r2SCAN run on cubic Laves phase NbCr2 finished: bulk modulus B = 243 GPa [experiment: bulk modulus 229.4 GPa (experiment quoted from Chu et al. 1995)]
PBE run on Ni2Pd5Pt5Si6 in Amm2 finished: bulk modulus B = 191 GPa
PBE run on Rh3Te2 in Cmcm finished: bulk modulus B = 149 GPa
r2SCAN run on TlInZr2Te4 in P-3m1 finished: bulk modulus B = 37 GPa
PBE run on RhPt3Zn4 in Im-3m finished: bulk modulus B = 177 GPa
r2SCAN run on Ni2 Sc2 Sn1 in P4/mbm finished: bulk modulus B = 112 GPa
r2SCAN+rVV10 run on Be3 K1 Li2 P3 in P6_3/mmc finished: bulk modulus B = 56 GPa
r2SCAN run on As4 Cd2 K4 Sn1 in I-42m finished: bulk modulus B = 25 GPa
r2SCAN run on Pt1 Sc2 in Pnma finished: bulk modulus B = 97 GPa
r2SCAN run on In5 Ir1 Lu1 in I4mm, ISPIN = 1 finished: bulk modulus B = 77 GPa
r2SCAN+rVV10 run on Co2 F6 Mn1 in Immm finished: bulk modulus B = 136 GPa
r2SCAN+rVV10 run on CsCl-type TlBr finished: bulk modulus B = 28 GPa [experiment: bulk modulus 22.4 GPa]
PBE run on H1 Si1 Zr1 in Cmcm finished: bulk modulus B = 131 GPa
r2SCAN+rVV10 run on Ge2 O6 Si1 in C2 finished: bulk modulus B = 46 GPa
r2SCAN run on Cd1 Zr3 in I4/mmm finished: bulk modulus B = 95 GPa
r2SCAN run on F3 Tl1 in Pm-3m finished: bulk modulus B = 81 GPa
r2SCAN run on ReFeP in P-62m finished: bulk modulus B = 279 GPa
r2SCAN run on OsAu2Be3 in P4/mmm finished: bulk modulus B = 181 GPa
r2SCAN run on O2 Pt1 Rb2 in Immm, ISPIN = 1 finished: bulk modulus B = 60 GPa
r2SCAN run on Ba1 Ga2 Rh2 in I4/mmm finished: bulk modulus B = 54 GPa
r2SCAN run on layered perovskite Li2La2Ti3O10 finished: bulk modulus B = 131 GPa
PBE run on Ruddlesden-Popper Sr3Mo2O7 in I4/mmm finished: bulk modulus B = 149 GPa
r2SCAN+U run on F30 Mg1 V4 Zr5 in P-1 finished: bulk modulus B = 7 GPa
r2SCAN+rVV10 run on NaAgTe in Pnma finished: bulk modulus B = 40 GPa
r2SCAN run on Nb1 Pd2 Ru1 in P4/mmm finished: bulk modulus B = 231 GPa
PBE run on B2 Ni2 Tm1 in C2/c finished: bulk modulus B = 167 GPa
r2SCAN run on B6 Hf2 Sc1 in P6_3/mmc finished: bulk modulus B = 237 GPa
r2SCAN+rVV10 run on Li5EuGe2 in R-3m finished: bulk modulus B = 30 GPa
r2SCAN run on Ti5Al2C3 MAX phase finished: bulk modulus B = 159 GPa
r2SCAN run on BaSn3 in P63/mmc finished: bulk modulus B = 33 GPa
r2SCAN run on As5 K1 Ti4 in P-6m2 finished: bulk modulus B = 80 GPa
r2SCAN run on Co2BeGe2 in I4/mmm finished: bulk modulus B = 151 GPa